Simulation summary

Calculations on BaYCo₄O₇ (Cmc2₁, #36) with r2SCAN+U (remark: has imaginary modes; without LO-TO splitting) yield a highest phonon wavenumber at q = 0 (without LO–TO splitting) of 649 cm-1.
Calculations on V₄Co₅Sb₅ (I4̄, #82) with DFT-r2SCAN yield a mass-specific isochoric heat capacity at 298 K of 0.287 J g⁻¹ K⁻¹.
Calculations on conduction-band electrons in K₂SrCr₂O₈ (R3̄m, #166) with HSE06 + spin-orbit coupling yield a S (600 K, doping 1e+18 cm⁻³) of -792 uV/K, a S (600 K, doping 1e+19 cm⁻³) of -594 uV/K, a S (600 K, doping 1e+20 cm⁻³) of -396 uV/K and a S (600 K, doping 1e+21 cm⁻³) of -198 uV/K.
Calculations on CuAu-ordered GaAlN₂ (P4̄m2, #115) (at 300 K) with DFT-r2SCAN yield a frequency below which phonons contribute 50% of κ_L in 100 nm grains of 179 cm-1 and a frequency below which phonons contribute 90% of κ_L in 100 nm grains of 347 cm-1.
Calculations on Cu₂HfSe₃ (C2/m, #12) with r2SCAN + spin-orbit coupling (remark: The undoped crystal's own electrons and holes change the coefficient by 10 μV/K or more up to 10¹⁸ per cm³ at 600 K and up to 10¹⁹ at 900 K, and the second set's often at heavier doping and lower temperature too. Those values, of which some even have their sign reversed, hang on the gap, and on giving electrons and holes the same relaxation time. r2SCAN usually makes a gap too narrow. HSE06 gives these bands a gap of 1.21 eV) yield a n_i at 600 K of 1.3e+17 per cm³ and a n_i at 900 K of 2.6e+18 per cm³.
With DFT-r2SCAN, we obtain for Sr₆Mg₇H₂₆ (C2/m, #12) a NN Mg–H separation of 1.87 Å and a NN Sr–H separation of 2.43 Å.
With DFT-r2SCAN, we obtain for DyZn₂ (Imma, #74) (remark: without LO-TO splitting) a highest phonon wavenumber at q = 0 (without LO–TO splitting) of 204 cm-1.
With r2SCAN+U+rVV10, we obtain for FeC₂O₄·2H₂O (C2/c, #15) a √⟨u²⟩ per Cartesian component for Fe at 298 K of 0.125 Å, a √⟨u²⟩ per Cartesian component for H at 298 K of 0.183 Å, a √⟨u²⟩ per Cartesian component for C at 298 K of 0.115 Å and a √⟨u²⟩ per Cartesian component for O at 298 K of 0.136 Å.
Calculations on BaCrSeO6 (C2) with r2SCAN and HSE06 yield a highest electromechanical coupling k² in the thickness-shear mode of 8.8 %, a maximum effective transverse piezoelectric coefficient e_31,f of 0.82 C/m² and a maximum thin-film energy harvesting figure of merit of 5.2 GPa.
With r2SCAN + spin-orbit coupling, we obtain for electrons in Ca2GeO4 (Fddd) a S (300 K, doping 1e+18 cm⁻³) of -387 uV/K, a S (300 K, doping 1e+19 cm⁻³) of -198 uV/K and a S (300 K, doping 1e+20 cm⁻³) of -61 uV/K.
Calculations on Gd3CuSnS7 (P63) with r2SCAN and HSE06 yield a maximum longitudinal piezoelectric stress coefficient of 1.00 C/m², a longitudinal d_max of 27.3 pC/N, a largest shear piezoelectric modulus d of 29.5 pC/N, a hydrostatic charge coefficient d_h (absolute value) of 8.1 pC/N, a maximum longitudinal piezoelectric voltage coefficient of 171 mV m/N and a max. thickness-mode k² of 9.8 %.
With r2SCAN+U+rVV10 and HSE06, we obtain for Rb₂MnCl₆ (Fm3̄m, #225) a high-frequency dielectric constant of 3.40, a lattice contribution to the permittivity ε_latt of 2.11, a refr. index of 1.84, a n_max − n_min of 0.000, a sub-bandgap reflectance of 0.088 and an electronic dipole polarizability of 24.6 Å³ per formula unit.
With DFT-r2SCAN, we obtain for BiMgO₂F (P4mm, #99) (remark: signs depend on the cell's orientation) an electro-optical coefficient r33 of 3.43 pm/V, an electro-optical coefficient r51 of 1.69 pm/V and an electro-optical coefficient r13 of 0.23 pm/V.
Calculations on Pb3Bi2S6 (C2/m) (at 300 K) with r2SCAN+rVV10 yield a median group velocity of heat-carrying phonons along the direction of highest thermal conductivity of 1.1 km s⁻¹ and a median relaxation time of heat-carrying phonons along the highest-κ direction of 3.9 ps.
Calculations on ZnMo2O7 (P21) with DFT-r2SCAN (remark: signs depend on the cell's orientation) yield a second-harmonic generation coefficient d22 of 2.34 pm/V, a second-harmonic generation coefficient d14 of -0.67 pm/V, a second-harmonic generation coefficient d23 of -0.55 pm/V and a second-harmonic generation coefficient d16 of 0.04 pm/V.
Calculations on AgCuFeF₆ (C2/c, #15) (at 300 K) with r2SCAN+U yield a size of cubic forces relative to harmonic forces in per cent for classical thermal motion of 23, a percentage contribution of four-phonon processes to the scattering of heat-carrying phonons of 18 and a coherence contribution to lattice thermal conductivity in percent of 34.
With DFT-r2SCAN, we obtain for Y₄Zr₃O₁₂ (P1̄, #2) a largest phonon frequency in the Brillouin zone of 740 cm-1, a mean phonon frequency of 343 cm-1, an equivalent Debye temperature for the first phonon frequency moment of 658 K, a maximum phonon gap of 0 cm-1, a ZPE of 63.8 meV atom⁻¹ and a mass-specific isochoric heat capacity at 298 K of 0.452 J g⁻¹ K⁻¹.
Calculations on conduction-band electrons in rhombohedral DyOF with r2SCAN + spin-orbit coupling yield a maximum power factor per unit relaxation time (PF/τ) at 300 K of 19 ×10¹⁰ W/(m K² s), a maximum power factor per unit relaxation time (PF/τ) at 600 K of 35 ×10¹⁰ W/(m K² s) and a maximum power factor per unit relaxation time (PF/τ) at 900 K of 48 ×10¹⁰ W/(m K² s).
Calculations on CaLaCuSe₃ (Cmcm, #63) with r2SCAN+rVV10 yield a formation energy of -1.76 eV per atom.
With DFT-r2SCAN, we obtain for L12 ScAl₃ (Pm3̄m, #221) an orientation-averaged linear expansion coefficient α(300 K) of 12.3 ×10⁻⁶ K⁻¹, a mean CLTE, 300 K to 1000 K of 13.5 ×10⁻⁶ K⁻¹, a fully quasi-harmonic thermal expansion coefficient at 300 K of 12.9 ×10⁻⁶ K⁻¹, an electronic contribution to the CTE of 0.1 ×10⁻⁶ K⁻¹, a thermodynamic Gruneisen parameter (300 K) of 1.56 and a thermal pressure coefficient at 300 K of 3.4 MPa/K. In experiments on it, the linear thermal expansion coefficient is 16 10⁻⁶/K (polycrystal, 298 to 1173 K, push-rod dilatometry).
With DFT-r2SCAN, we obtain for L12 YPt3 (Pm-3m) a ħΩ_p of 5.0 eV, an rms Fermi velocity √⟨v_F²⟩ of 0.48 ×10⁶ m/s, a ħω_ln of 11 meV, an Allen–Dynes root-mean-square phonon frequency ω_2 of 13 meV, a λ⟨ω²⟩ of 46 meV² and a phonon energy at 50% of the integrated e-ph coupling strength λ of 12 meV.
Calculations on HgCdS₂ (R3m, #160) with DFT-HSE06 yield a high-frequency dielectric constant of 6.45, a refr. index of 2.54, a n_max − n_min of 0.040, a sub-bandgap reflectance of 0.189 and an electronic dipole polarizability of 15.6 Å³ per formula unit.
With r2SCAN and r2SCAN+rVV10, we obtain for MgZnTe₂ (Cm, #8) (remark: signs depend on the cell's orientation) an electro-optical coefficient r23 of -0.55 pm/V, an electro-optical coefficient r42 of -0.46 pm/V, an electro-optical coefficient r53 of 0.14 pm/V and an electro-optical coefficient r31 of 0.14 pm/V.
Calculations on electrons in CuAlTeS (Cc) with HSE06 + spin-orbit coupling yield a maximum power factor per unit relaxation time (PF/τ) at 300 K of 11 ×10¹⁰ W/(m K² s), a maximum power factor per unit relaxation time (PF/τ) at 600 K of 29 ×10¹⁰ W/(m K² s) and a maximum power factor per unit relaxation time (PF/τ) at 900 K of 55 ×10¹⁰ W/(m K² s).
Calculations on orthorhombic Sr₂ScGaO₅ with DFT-r2SCAN yield a largest linear electro-optic coefficient of 2.88 pm/V, a maximum n³r of 20.2 pm/V and a max. EO figure of merit n³r/ε_r (ε_r parallel to the field) of 0.97 pm/V.
With r2SCAN+U and HSE06, we obtain for V₄Mo₂O₁₃ (P1, #1) a highest infrared-active longitudinal optical mode frequency of 978 cm-1.
Calculations on BaSeF (C2/m, #12) with r2SCAN+rVV10 yield an energy above the convex hull of 0.0 meV atom⁻¹, an E_coh of 4.89 eV per atom and a density of 5.40 g/cm3.
Calculations on WMoS₄ (P6̄m2, #187) with r2SCAN+rVV10 yield a largest phonon frequency in the Brillouin zone of 473 cm-1, a highest zone-centre LO frequency of 473 cm-1, a mean phonon frequency of 291 cm-1, an equivalent Debye temperature for the first phonon frequency moment of 557 K, a maximum phonon gap of 45 cm-1 and a ZPE of 54.0 meV atom⁻¹.
With DFT-r2SCAN, we obtain for half-Heusler LiZnAs (F4̄3m, #216) a largest linear electro-optic coefficient of 6.50 pm/V, a maximum n³r of 213 pm/V, a max. EO figure of merit n³r/ε_r (ε_r parallel to the field) of 13.4 pm/V and a refr. index of 3.198.
With r2SCAN+rVV10, we obtain for Cs₂SnI₆ double perovskite (remark: may be too low, without LO-TO splitting) a largest phonon frequency in the Brillouin zone of 178 cm-1.
With r2SCAN+U, we obtain for Ba₂CoSi₂O₇ (C2/c, #15) a mass-specific isochoric heat capacity at 298 K of 0.430 J g⁻¹ K⁻¹.
With DFT-r2SCAN, we obtain for MgZnNI (Pnma, #62) (at 300 K) an ω at 50% κ_ph accumulation of 47 cm-1 and an ω at 90% κ_ph accumulation of 316 cm-1.